{"compound": "ZnIrLa", "space_group": "P-6m2", "system": "under uniaxial strain of +2.4% in the [1-100] direction, other dimensions fixed", "method": "rev-vdW-DF2", "theoretical band gap [eV]": 0.00}
{"compound": "Al3Cu2Ti", "space_group": "P4/mmm", "method": "HSE", "theoretical band gap [eV]": 0.00}
{"compound": "NbZrN2", "space_group": "P4/mmm", "method": "PBEsol+DMFT", "theoretical band gap [eV]": 0.00}
{"compound": "Ca4SeSF4", "space_group": "C2/m", "method": "HSE", "theoretical band gap [eV]": 4.21}
{"compound": "Ga3P2As", "space_group": "I-4m2", "system": "in the Al3P2As lattice", "method": "r²SCAN", "theoretical band gap [eV]": 1.70}
{"compound": "SnGe3STe3", "space_group": "Pm", "method": "HSE", "theoretical band gap [eV]": 0.33}
{"compound": "TlAg2PBr6", "space_group": "R-3", "method": "DFT-LDA", "theoretical band gap [eV]": 1.88}
{"compound": "Ba2AuN", "space_group": "R-3m", "method": "DFT-LDA", "theoretical band gap [eV]": 0.52}
{"compound": "InZnCsBr2Cl4", "space_group": "C2", "method": "HSE", "theoretical band gap [eV]": 4.61}
{"compound": "Hg3WN4", "space_group": "I-42m", "method": "DFT-LDA", "theoretical band gap [eV]": 0.00}
{"compound": "ordered In0.5Al0.5GaO3", "space_group": "Cm", "method": "r2SCAN+rVV10", "theoretical band gap [eV]": 2.95}
{"compound": "Al5GaSbAs5", "space_group": "P3m1", "method": "HSEsol", "theoretical band gap [eV]": 0.90}
{"compound": "Al4Cu2NiPt", "space_group": "Pmmm", "method": "HISS", "theoretical band gap [eV]": 0.00}
{"compound": "L21 AlNi2Hf", "method": "HISS", "theoretical band gap [eV]": 0.00, "experiment": "band gap 0 eV (a metal, no gap)"}
{"compound": "cesium hexafluoroscandate (Cs3ScF6)", "space_group": "I4/m", "method": "DD-r2SCANH", "theoretical band gap [eV]": 11.52}
{"compound": "Sn2Sc6SiTe3", "space_group": "C2/m", "method": "GGA-PBEsol", "remark": "doubtful: it relaxed to a cell whose proportions differ from the given one's by over 8%", "theoretical band gap [eV]": 0.00}
{"compound": "Zn2LaGe2", "space_group": "P-3m1", "method": "r²SCAN", "theoretical band gap [eV]": 0.00}
{"compound": "PbZr2HfO8", "space_group": "I-42m", "system": "under an applied pressure of 5 GPa", "method": "HSE", "theoretical band gap [eV]": 3.66}
{"compound": "ordered Cd0.2Zn0.8Se0.8Te0.2", "space_group": "R3m", "system": "biaxially strained by +1.6% in the (11-20) plane", "method": "GGA-PBEsol", "theoretical band gap [eV]": 0.00}
{"compound": "ScTi5", "space_group": "P-62m", "method": "AM05", "theoretical band gap [eV]": 0.00}
{"compound": "Si2C3", "space_group": "I-4m2", "method": "revTPSS", "theoretical band gap [eV]": 1.00}
{"compound": "CuCaBaGe", "space_group": "R3m", "method": "HSE", "theoretical band gap [eV]": 0.00}
{"compound": "ZrBa2GeO6", "space_group": "P4/mmm", "method": "r²SCAN", "theoretical band gap [eV]": 2.33}
{"compound": "Ga2Al4P3Sb3", "space_group": "P3m1", "method": "HISS", "theoretical band gap [eV]": 0.55}